DFT results

Q: What does SevenNet-l3i5 (machine-learned potential) give for monoclinic cobalt platinum silicide (CoPt$_3$Si$_4$) (Pm, No. 6) (remark: without LO-TO splitting)?
A: The top zone-centre optical mode is 402 cm^-1.

Q: What does GGA-PBEsol give for Ta5CrC3Si3 (Cm)?
A: The mean atomic volume is 13.1 Å3/atom.

Task: estimate the GGA-PBEsol result for monoclinic ordered Sc$_{0.5}$In$_{0.5}$N (C2, No. 5) (remark: doubtful: it includes the strain energy of another functional's geometry).
Answer: enthalpy of formation -0.90 eV per atom

Task: estimate the r2SCAN+rVV10 result for trigonal C1 Mo1 N3 Ta1 V2 (P3m1, No. 156) (remark: doubtful: it includes the strain energy of another functional's geometry).
Answer: enthalpy of formation -0.88 eV per atom

Task: estimate the revPBE result for Sn3C2Ge (I-4m2).
Answer: density of states within about 0.2 eV of the Fermi energy 0.339 states/eV per atom

Task: estimate the PET-OMat-S (machine-learned potential) result for NbWCN (Pmm2) (-3% biaxial strain in the (010) plane) (remark: without LO-TO splitting).
Answer: top zone-centre optical mode 706 cm^-1

Q: What does SevenNet-0 (machine-learned potential) give for Co2ZrSi2 (I4/mmm) (-0.75% uniaxial strain along [110])?
A: The mean atomic volume is 13.6 Å3/atom.

Q: What does PET-OMat-S (machine-learned potential) give for PbSi9 (R3m)?
A: The bulk modulus K is 73 GPa.

Q: What does PET-OMAD-S (machine-learned potential) give for orthorhombic Ge1 Pb1 S1 Se1 (Pmc2$_1$, No. 26)?
A: The mean atomic volume is 23.6 Å3/atom.

Task: estimate the GGA-PBEsol result for tetragonal titanium nitride (Ti$_8$N$_5$) (P$\bar{4}$m2, No. 115).
Answer: enthalpy of formation -1.62 eV per atom

Q: What does SevenNet-l3i5+D3(BJ) (machine-learned potential) give for monoclinic Ga6 S5 Se1 (Cm, No. 8) (+2% biaxial strain in the (100) plane)?
A: The mean atomic volume is 22.4 Å3/atom.

As measured, unstrained TiO2 (P42/mnm) has a volume of 10.40 Å³/atom (diffraction).
Q: What does Buckingham (force field) give for TiO$_2$(B) (+1% uniaxial strain along [010])?
A: The mean atomic volume is 12.0 Å3/atom.

Q: What does rVV10 give for orthorhombic ordered Sn$_{0.5}$Ge$_{0.5}$O (Pmn2$_1$, No. 31) (remark: without LO-TO splitting)?
A: The top zone-centre optical mode is 610 cm^-1.

Q: What does SevenNet-0 (machine-learned potential) give for rhombohedral ordered Ge$_{0.1}$Si$_{0.9}$ (R3m, No. 160) (+1% uniaxial strain along [1-100])?
A: The mean atomic volume is 20.8 Å3/atom.

In the lab, V2O3 (R-3c) shows a volume of 9.88 Å³/atom (diffraction).
Task: estimate the RPBE result for corundum V$_2$O$_3$ (R$\bar{3}$c, No. 167).
Answer: mean atomic volume 10.0 Å3/atom

Q: What does MACE-MPA-0 (machine-learned potential) give for rhombohedral ordered MgSn$_{0.5}$Si$_{0.5}$O$_3$ (R3, No. 146)?
A: The G$_H$ is 84.71 GPa, the VRH-averaged elastic modulus E is 214.9 GPa, the c$_{11}$ is 322.9 GPa, the c$_{12}$ is 125.0 GPa, the c$_{13}$ is 66.63 GPa and the c$_{33}$ is 253.7 GPa.

Q: What does CHGNet 0.3.0+D3(BJ) (machine-learned potential) give for cubic CsPbF$_3$ (Pm$\bar{3}$m, No. 221) (-1% uniaxial strain along [001]) (remark: without LO-TO splitting)?
A: The top zone-centre optical mode is 205 cm^-1.

Q: What does PET-MAD-S 1.6 (machine-learned potential) give for hexagonal Au-Cu-Sn compound Au$_2$CuSn$_3$ (P6$_3$/mcm, No. 193) (+2% biaxial strain in the (0001) plane)?
A: The total energy per atom referenced to zero strain is 6.377 meV/atom and the avg. in-plane stress (+ = tension) is 2.228 GPa.

Q: What does r²SCAN give for rhombohedral Fe1 Ni2 O6 P1 (R3, No. 146)?
A: The magnetic moment is 0.50 μB per atom.

Task: estimate the PET-MAD-S 1.6 (machine-learned potential) result for monoclinic ordered YSc$_{0.5}$In$_{1.5}$N$_3$ (C2, No. 5) (+2.4% uniaxial strain along [001]).
Answer: mean atomic volume 13.2 Å3/atom

Task: estimate the optB88-vdW result for TiPd2Hg (Fm-3m) (on the lattice of TiPd2Zn).
Answer: density of states within about 0.2 eV of the Fermi energy 0.770 states/eV per atom and Fermi-surface average of v$_F$ 3.683 10⁵ m/s

Experimentally, WSi2 (hexagonal, P6222) has a band gap of 0.4 eV (film, thermal gap from intrinsic region above 800 K, metastable phase, sheet resistivity vs temperature).
Q: What does rSCAN give for hexagonal WSi$_2$ (P6$_2$22, No. 180) (-3.6% biaxial strain in the (0001) plane)?
A: The theoretical VBM–CBM gap is 0.34 eV.

Task: estimate the PBE+U result for orthorhombic Cs1 O9 Sb1 V3 (Pmn2$_1$, No. 31).
Answer: magnetic moment 0.21 μB per atom

Task: estimate the GGA-PBE result for rhombohedral ordered Ta$_{0.5}$Nb$_{0.5}$Fe$_2$In (R$\bar{3}$m, No. 166) (+1.2% biaxial strain in the (0001) plane) (remark: doubtful).
Answer: density of states within about 0.2 eV of the Fermi energy 0.205 states/eV per atom